When Al_i^{0} in w-AlN (36-atom supercell, Al-rich conditions) is calculated with MACE-MPA-0 (machine-learned potential), the formation enthalpy is 7.10 eV.
We ran HSE06 hybrid DFT on a neutral O vacancy (6-fold site) in Sr2ZnMoO6 (I4/m) (30-atom cell) and found that its calculated max. energy gap near EF is 1.990 eV, its calculated highest occupied to lowest unoccupied eigenvalue gap is 0.481 eV, its net μ_spin per cell is 2 Bohr magnetons and its highest spin moment of any atom is 0.508 Bohr magnetons. As measured, undoped Sr2ZnMoO6 (I4/m) has a band gap of 2.7 eV (powder, diffuse reflectance).
We ran DFT (PBEsol) on a (10-11) film of ordered Mg0.75Cd0.25 (thickness ~7 Å, Ag replacing the outermost Cd atoms) and found that its mean nearest-neighbour distance is 2.856 Å, its z_max − z_min of the atomic positions is 6.717 Å and its minimum distance d_min from a substitution site to any atom in the rest of the slab is 2.765 Å.
When a sheet of ScBiSb2Se3Te3 (Pm, no. 6) (1L nanosheet) is calculated with HSE06 hybrid DFT, the calculated electronic band gap is 1.25 eV.
When a sheet of HfZrS4 is calculated with DFT (PBEsol), the CBM depth below vacuum is 5.33 eV.
We ran revPBE on a (111) slab of β-Co (12.0-Å-thick slab) (remark: doubtful: it includes the strain energy of another functional's geometry) and found that its surface energy per unit area is 2.22 J m⁻². Experimentally, Co (Fm-3m) has a mean surface energy of 2.282 J/m² (high temperature, near melting point).
When a (11-20) slab of CoAg (P-6m2, no. 187) (8.0-Å-thick slab) is calculated with EAM (force field), the surface energy per unit area is 1.25 J m⁻².
When Hg8Se3STe4 (P3m1, no. 156) is calculated with DFT-LDA, the volume per atom is 30.4 A^3/atom.
When a (10-11) slab of ThCu2 (P6/mmm, no. 191) (10.1-Å-thick slab) is calculated with DFT (PBEsol), the near-Fermi-level density of states (DOS, window half-width ≈ 0.2 eV) is 0.831 states/eV per atom.
When NaAlSTe (Pmm2, no. 25) is calculated with r2SCAN meta-GGA, the lattice constant a is 3.875 Å, the lattice constant b is 4.192 Å and the cell parameter along the c axis is 6.917 Å.
When InGaAlP3 (P3m1, no. 156) is calculated with DFT (PBE), the compression modulus is 72 GPa.
When Co_Si (site 1 of 3) in ordered Sn0.125Si0.875 (I-42m, no. 121) (1 in every 28 substituted) is calculated with r2SCAN meta-GGA, the lattice constant a is 5.581 Å, the cell parameter along the c axis is 11.00 Å, the average distance from the dopant site to its 4 nearest neighbors is 2.260 Å and the volumetric strain based on volume per atom is -1.016 %.
We ran HSE06 hybrid DFT on B substituting for C in C (Fd-3m) (1 in 32) (remark: doubtful) and found that its net μ_spin per cell is 0.250 Bohr magnetons and its highest spin moment of any atom is 0.022 Bohr magnetons.
We ran DFT (PBEsol) on a (001) slab of Al2Cu (Immm, no. 71) (12.4-Å-thick slab) and found that its surface energy per unit area is 1.13 J m⁻².
When a sheet of MnPtS4 (P2/m, no. 10) (1L nanosheet) is calculated with r2SCAN meta-GGA, the highest spin moment of any atom is 3.176 Bohr magnetons.
We ran PBE+D3 on a neutral Ga-on-Al antisite (site 3 of 5) in GaAl5Sb6 (Pm) (24-atom cell, from the pure elements) (remark: doubtful: it includes the strain energy of another functional's geometry) and found that its formation enthalpy is 0.02 eV.